Simulation summary

Calculations on trigonal Cs₂PtC₂ (cesium platinum carbide) (No. 164) with DFT-HSE06 yield a HSE06 lattice thermal conductivity in the a direction at 300 K from the phonon BTE of 1.02 W m-1 K-1, a BTE-calculated LTC along the b axis at 300 K using HSE06 of 1.02 W m-1 K-1, a component of the lattice thermal conductivity tensor along c at 300 K (DFT-HSE06, BTE) of 15.59 W m-1 K-1, a phonon mean free path at 50% cumulative lattice thermal conductivity at 300 K (BTE, HSE06) of 21.6 nm, an average isotopically pure lattice thermal conductivity at 300 K (BTE, HSE06) of 5.91 W m-1 K-1 and a relative weight of the four-phonon channel in the scattering of phonons that carry heat, from HSE06-based Boltzmann transport at 300 K of 21.1 %.
With DFT-HSE06, we obtain for cotunnite HfO₂ (No. 62) a HSE06 lattice thermal conductivity in the a direction at 300 K from the phonon BTE of 7.36 W m-1 K-1, a BTE-calculated LTC along the b axis at 300 K using HSE06 of 8.20 W m-1 K-1, a component of the lattice thermal conductivity tensor along c at 300 K (DFT-HSE06, BTE) of 5.73 W m-1 K-1, a phonon mean free path at 50% cumulative lattice thermal conductivity at 300 K (BTE, HSE06) of 9.8 nm, an average isotopically pure lattice thermal conductivity at 300 K (BTE, HSE06) of 7.12 W m-1 K-1 and a relative weight of the four-phonon channel in the scattering of phonons that carry heat, from HSE06-based Boltzmann transport at 300 K of 9.4 %. Experimentally, HfO2 (monoclinic, P21/c) has a thermal conductivity of 1.14 W/(m K).
With DFT-HSE06, we obtain for perovskite CrMn₂SbO₆ (remark: without scattering by spins) a HSE06 lattice thermal conductivity in the a direction at 300 K from the phonon BTE of 4.52 W m-1 K-1, a BTE-calculated LTC along the b axis at 300 K using HSE06 of 4.24 W m-1 K-1, a component of the lattice thermal conductivity tensor along c at 300 K (DFT-HSE06, BTE) of 4.84 W m-1 K-1, an average isotopically pure lattice thermal conductivity at 300 K (BTE, HSE06) of 4.61 W m-1 K-1 and a BTE-calculated κ_latt in the direction of easiest heat flow at 300 K (DFT-HSE06) of 5.06 W m-1 K-1.
With DFT-HSE06, we obtain for orthorhombic La₂ZnO₄ (lanthanum zinc oxide) (No. 62) a HSE06 lattice thermal conductivity in the a direction at 300 K from the phonon BTE of 3.58 W m-1 K-1, a BTE-calculated LTC along the b axis at 300 K using HSE06 of 4.34 W m-1 K-1, a component of the lattice thermal conductivity tensor along c at 300 K (DFT-HSE06, BTE) of 2.61 W m-1 K-1, a phonon mean free path at 50% cumulative lattice thermal conductivity at 300 K (BTE, HSE06) of 53.7 nm, an average isotopically pure lattice thermal conductivity at 300 K (BTE, HSE06) of 3.52 W m-1 K-1 and a relative weight of the four-phonon channel in the scattering of phonons that carry heat, from HSE06-based Boltzmann transport at 300 K of 7.4 %.
With DFT-HSE06, we obtain for chalcopyrite ZnGeP₂ (No. 122) a HSE06 lattice thermal conductivity in the a direction at 300 K from the phonon BTE of 40.29 W m-1 K-1, a BTE-calculated LTC along the b axis at 300 K using HSE06 of 40.29 W m-1 K-1, a component of the lattice thermal conductivity tensor along c at 300 K (DFT-HSE06, BTE) of 42.09 W m-1 K-1, a phonon mean free path at 50% cumulative lattice thermal conductivity at 300 K (BTE, HSE06) of 520.0 nm, an average isotopically pure lattice thermal conductivity at 300 K (BTE, HSE06) of 43.98 W m-1 K-1 and a relative weight of the four-phonon channel in the scattering of phonons that carry heat, from HSE06-based Boltzmann transport at 300 K of 8.3 %. In experiments on it, the thermal conductivity is 35 W/(m K) (in the basal plane, 300 K) and the thermal conductivity is 36 W/(m K) (chalcopyrite, single crystal, along c).
With DFT-HSE06, we obtain for rhombohedral InGaF₆ (indium gallium fluoride) (No. 148) a HSE06 lattice thermal conductivity in the a direction at 300 K from the phonon BTE of 3.56 W m-1 K-1, a BTE-calculated LTC along the b axis at 300 K using HSE06 of 3.56 W m-1 K-1, a component of the lattice thermal conductivity tensor along c at 300 K (DFT-HSE06, BTE) of 4.87 W m-1 K-1, a phonon mean free path at 50% cumulative lattice thermal conductivity at 300 K (BTE, HSE06) of 12.1 nm, an average isotopically pure lattice thermal conductivity at 300 K (BTE, HSE06) of 4.00 W m-1 K-1 and a relative weight of the four-phonon channel in the scattering of phonons that carry heat, from HSE06-based Boltzmann transport at 300 K of 15.4 %.
With DFT-HSE06, we obtain for triclinic Bi₄O₇ (bismuth oxide) (No. 2) a HSE06 lattice thermal conductivity in the a direction at 300 K from the phonon BTE of 0.91 W m-1 K-1, a BTE-calculated LTC along the b axis at 300 K using HSE06 of 0.79 W m-1 K-1, a component of the lattice thermal conductivity tensor along c at 300 K (DFT-HSE06, BTE) of 1.30 W m-1 K-1, a phonon mean free path at 50% cumulative lattice thermal conductivity at 300 K (BTE, HSE06) of 1.7 nm, an average isotopically pure lattice thermal conductivity at 300 K (BTE, HSE06) of 1.00 W m-1 K-1 and a relative weight of the four-phonon channel in the scattering of phonons that carry heat, from HSE06-based Boltzmann transport at 300 K of 26.8 %.
Calculations on rhombohedral NiGeO₃ (No. 148) with DFT-HSE06 (remark: without scattering by spins) yield a HSE06 lattice thermal conductivity in the a direction at 300 K from the phonon BTE of 17.67 W m-1 K-1, a BTE-calculated LTC along the b axis at 300 K using HSE06 of 17.67 W m-1 K-1, a component of the lattice thermal conductivity tensor along c at 300 K (DFT-HSE06, BTE) of 15.58 W m-1 K-1, an average isotopically pure lattice thermal conductivity at 300 K (BTE, HSE06) of 17.35 W m-1 K-1 and a BTE-calculated κ_latt in the direction of easiest heat flow at 300 K (DFT-HSE06) of 17.67 W m-1 K-1.
Calculations on ScVO3 (Pnma) with DFT-HSE06 (remark: without scattering by spins) yield a HSE06 lattice thermal conductivity in the a direction at 300 K from the phonon BTE of 5.38 W m-1 K-1, a BTE-calculated LTC along the b axis at 300 K using HSE06 of 4.12 W m-1 K-1, a component of the lattice thermal conductivity tensor along c at 300 K (DFT-HSE06, BTE) of 4.28 W m-1 K-1, an average isotopically pure lattice thermal conductivity at 300 K (BTE, HSE06) of 4.61 W m-1 K-1 and a BTE-calculated κ_latt in the direction of easiest heat flow at 300 K (DFT-HSE06) of 5.38 W m-1 K-1.
Calculations on rhombohedral InAlSb₂ (indium aluminum antimonide) (No. 160) with DFT-HSE06 yield a HSE06 lattice thermal conductivity in the a direction at 300 K from the phonon BTE of 20.64 W m-1 K-1, a BTE-calculated LTC along the b axis at 300 K using HSE06 of 20.64 W m-1 K-1, a component of the lattice thermal conductivity tensor along c at 300 K (DFT-HSE06, BTE) of 14.76 W m-1 K-1, a phonon mean free path at 50% cumulative lattice thermal conductivity at 300 K (BTE, HSE06) of 167.0 nm, an average isotopically pure lattice thermal conductivity at 300 K (BTE, HSE06) of 18.90 W m-1 K-1 and a relative weight of the four-phonon channel in the scattering of phonons that carry heat, from HSE06-based Boltzmann transport at 300 K of 15.8 %.
Calculations on calcite-type VBO3 (R-3c) with DFT-HSE06 (remark: without scattering by spins) yield a HSE06 lattice thermal conductivity in the a direction at 300 K from the phonon BTE of 34.56 W m-1 K-1, a BTE-calculated LTC along the b axis at 300 K using HSE06 of 34.56 W m-1 K-1, a component of the lattice thermal conductivity tensor along c at 300 K (DFT-HSE06, BTE) of 32.17 W m-1 K-1, an average isotopically pure lattice thermal conductivity at 300 K (BTE, HSE06) of 34.08 W m-1 K-1 and a BTE-calculated κ_latt in the direction of easiest heat flow at 300 K (DFT-HSE06) of 34.56 W m-1 K-1.
Calculations on tetragonal SrCu₂O₂ (strontium copper oxide) (No. 141) with DFT-HSE06 yield a HSE06 lattice thermal conductivity in the a direction at 300 K from the phonon BTE of 2.21 W m-1 K-1, a BTE-calculated LTC along the b axis at 300 K using HSE06 of 2.21 W m-1 K-1, a component of the lattice thermal conductivity tensor along c at 300 K (DFT-HSE06, BTE) of 2.44 W m-1 K-1, a phonon mean free path at 50% cumulative lattice thermal conductivity at 300 K (BTE, HSE06) of 10.1 nm, an average isotopically pure lattice thermal conductivity at 300 K (BTE, HSE06) of 2.30 W m-1 K-1 and a relative weight of the four-phonon channel in the scattering of phonons that carry heat, from HSE06-based Boltzmann transport at 300 K of 20.7 %.